| crystal | symmetry | case | theory | remark | result | expt. |
|---|---|---|---|---|---|---|
| AlIn$_2$Ga$_3$As$_6$(10$\bar{1}$0) slab | #157 | 6.1 Å film | PBEsol+D3(BJ) | - | electron affinity χ 4.44 eV | - |
| InGaS$_2$ | #164 | As$_{\mathrm{S}}$ (next to 3 Ga), 25% As | LDA (VWN) | doubtful | net spin magnetisation per cell 0.169 μ_B; highest spin magnetic moment among all atomic sites 0.040 μ_B | - |
| molybdenum mononitride(10$\bar{1}$0) slab | #194 | 7.4 Å film | r2SCAN+D3(BJ)-ATM | - | work function 4.77 eV | MoN (phase not stated): work function 5.33 eV (capacitor top electrode material) |
| beta-NaFeO2-type zinc germanium dinitride(100) slab | - | 13.6 Å film | PBEsol+D3 | - | E$_{vac}$ − E$_{VBM}$ 5.43 eV | - |
| 3C-SiC | F-43m | Bi substituting for Si, 1 in 27 | DFT-PBEsol | doubtful | net spin magnetisation per cell 0.001 μ_B; highest spin magnetic moment among all atomic sites 0.000 μ_B | - |
| BaSr$_2$Hf$_3$O$_9$ | #123 | neutral Ba$_{\mathrm{Sr}}$, 30-atom cell | DFT-PBEsol | - | theoretical maximum gap around the Fermi energy 3.587 eV; theoretical HOMO-LUMO gap 3.587 eV | - |
| Al$_4$AsP$_3$ | #215 | neutral Al$_{\mathrm{P}}$, 32-atom cell, from the pure elements | MACE-MPA-0 (machine-learned potential) | - | E$_{form}$ 3.02 eV | - |
| InN | - | (110) film, about 8 Å thick, with Ga for the outermost In | PBE+D3(BJ) | - | work function 5.17 eV | - |
| Ga8Te4Se3S | P3m1 | - | PBE+D3 | - | theoretical maximum gap around the Fermi energy 0.300 eV; theoretical HOMO-LUMO gap 0.300 eV | - |
| trigonal tellurium | #152 | - | DFT-PBEsol | - | a-axis length 4.313 Å; cell parameter along the c axis 5.961 Å; theoretical density 6.621 g/cc; mean nearest-neighbour distance 2.913 Å; shortest interatomic distance 2.913 Å | a = 4.457, c = 5.927 Å (hexagonal), density 6.1 g/cm³ |
| BaNiS$_2$ | #129 | - | DFT-PBEsol | - | theoretical bandgap 0.00 eV | - |
| In$_2$PSb | #160 | neutral V$_{\mathrm{P}}$, 28-atom cell | DFT (r2SCAN) | - | average DOS within approximately ±0.4 eV of the Fermi level 0.233 states/eV per atom | - |
| HfZr3N4 | Pmmm | Bi substituting for Zr (site 1 of 2), 8.33% Bi | DFT (r2SCAN) | - | a-axis length 3.252 Å; b lattice parameter 4.600 Å; cell parameter along the c axis 6.532 Å; ⟨d$_{NN}$⟩ (dopant site, 6-fold coordination) 2.380 Å; change in average atomic volume 2.403 % | - |
| WMoTe$_4$ | #11 | Sb$_{\mathrm{Te}}$ (site 4 of 4), 6.25% Sb | PBE+D3(BJ) | - | average DOS within approximately ±0.4 eV of the Fermi level 0.324 states/eV per atom | - |
| SnSSe | #12 | nanosheet, 1 layer | DFT (LDA) | - | electron affinity χ 5.49 eV | - |
| dicalcium lead tetraoxide(010) slab | #55 | 14.9 Å film | DFT-PBE | - | mean nearest-neighbour distance 2.232 Å; film thickness measured between the outermost atomic centers 13.67 Å; shortest interatomic distance 2.148 Å | - |
| palladium diselenide(001) slab | #205 | 6.3 Å film | rev-vdW-DF2 | - | work function 5.27 eV | PdSe2 (puckered pentagonal layered, Pbca): work function 4.88 eV (film, 20 layers, Kelvin probe force microscopy) |
| Hf4CN2 | I-4m2 | neutral Hf vacancy (5-fold site), 35-atom cell | r2SCAN+rVV10 | - | average DOS within approximately ±0.4 eV of the Fermi level 0.424 states/eV per atom | - |
| wurtzite magnesium telluride(10$\bar{1}$0) slab | #186 | 16.0 Å film | HSE06@PBE | - | E$_{vac}$ − E$_{VBM}$ 6.31 eV | - |
| W$_2$Mo$_2$Se$_7$Te | #6 | nanosheet, 2 layers | DFT (LDA) | - | theoretical direct gap E$_g$,dir 1.267 eV | - |
| NbWS$_2$Se$_2$ | #156 | neutral V$_{\mathrm{W}}$, 24-atom cell, from the pure elements | MS2 | doubtful: it includes the strain energy of another functional's geometry | E$_{form}$ 5.33 eV | - |
| Si3C | P3m1 | (11-20) surface, 10.1 Å film | DFT (LDA) | - | work function 4.76 eV | - |
| Ni3In2Bi2 | C2/m | - | DFT-PBE | - | shortest interatomic distance 2.626 Å | - |
| TaSnS$_2$Se$_2$ | #6 | nanosheet, 2 layers | DFT (LDA) | - | work function 5.71 eV | - |
| Rh2O3(II)-type diindium trioxide(010) slab | - | 8.3 Å film | PBE0@PBE | - | theoretical bandgap 2.36 eV | bulk In2O3 (cubic, Ia-3): band gap 2.8 eV |
| Sc$_4$In$_3$N$_7$ | #12 | - | DFT-PBE | - | theoretical maximum gap around the Fermi energy 1.427 eV; theoretical HOMO-LUMO gap 1.427 eV | - |
| TiGeSb(100) slab | #129 | 5.5 Å film | DFT-PBE | - | theoretical bandgap 0.00 eV | - |
| Sr$_4$Hf$_2$ZrNbO$_{12}$ | #139 | - | MACE-MPA-0 (machine-learned potential) | - | V/N 14.2 Å³/atom | - |
| Rb2PdC2 | P-3m1 | (11-20) surface, 10.7 Å film | PET-OMAD-S (machine-learned potential) | - | surface energy 0.26 J/m² | - |
| rhombohedral Ca3SiO5 | R3m | N substituting for O (site 6 of 9), 1 in 15 | DFT-PBEsol | - | net spin magnetisation per cell 1 μ_B; highest spin magnetic moment among all atomic sites 0.446 μ_B | - |
| Ga2PSb | P3m1 | (11-20) surface, 8.3 Å film | DFT-PBEsol | - | E$_{vac}$ − E$_{VBM}$ 4.90 eV | - |
| trisodium antimonide | #71 | - | DFT-PBEsol | - | V/N 25.7 Å³/atom | Na3Sb (P63/mmc): volume 29.48 Å³/atom (diffraction) |